PET-OMat-S (machine-learned potential) gives Si6GeC5 in P31m a highest phonon frequency at q = 0 for the cell used in the calculation of 792.9 cm-1 and an energy relative to the composition-weighted average of SiC and SiGe in their P63mc forms of 200.6 meV/atom.
MS-B86bl predicts that Mg5Pd in P4/mmm has a DOS near E_F (about ±0.2 eV) of 0.345 states/eV per atom.
HSE06 predicts that Co5Ni in P4/mmm (on the lattice of Rh5Ni) has a computed band gap of 0.00 eV.
HSE06 predicts that TaPt2Cu in No. 47 has a computed band gap of 0.00 eV.
GFN1-xTB (tight binding) predicts that Ga6SbAs5 in No. 8 has a cell volume per atom of 26.2 Å^3/atom.
r2SCAN-L gives V3Cr in No. 225 (on the lattice of V3Mo) a magnetic moment per atom of 0.24 Bohr magnetons per atom.
HSE06 gives Pd3Ag in No. 221 (-1.5% biaxial strain in the (001) plane) (remark: doubtful) a Fermi-surface average of v_F of 3.922 10⁵ m/s.
HSE06 gives RbSnH in No. 11 a computed smallest direct gap of 0.943 eV.
PBEsol gives RuCu in No. 123 (on the lattice of RuIr) (remark: doubtful) a magnetic moment per atom of 0.05 Bohr magnetons per atom.
r²SCAN gives MgSc2CSb in No. 123 a lattice parameter a of 4.554 Å, a unit-cell parameter c of 4.345 Å, a theoretical density of 4.571 g/cm^3 and a mean nearest-neighbor separation of 2.409 Å.
SevenNet-l3i5 (machine-learned potential) predicts that BaNb2O6 in No. 12 (-1.6% uniaxial strain along [001]) has a cell volume per atom of 16.2 Å^3/atom. As measured, unstrained BaNb2O6 (P21/c) has a volume of 13.86 Å³/atom (diffraction).
r²SCAN predicts that Mn2CoGe in No. 216 has a min. Mn–1NN distance of 2.577 Å and a maximum distance from Mn to its first-shell neighbors of 2.577 Å.
PET-MAD-S 1.6 (machine-learned potential) gives HfTiCu in No. 107 (remark: without LO-TO splitting) a highest-frequency Γ mode without LO–TO splitting of 237 cm-1.
PBEsol predicts that CdZn2STeSe in C2 has a conduction-band effective mass of 0.09 mₑ.
r²SCAN predicts that BeCuAuSiSe4 in No. 82 (remark: doubtful: the cell and its end members may not have kept one structure) has an energy relative to the composition-weighted average of BeCu2SiSe4 and BeAu2SiSe4 in their I-42m forms of 8.158 meV/atom.
M08-SO gives NaGaP2Se3S3 in No. 1 a computed smallest direct gap of 4.619 eV.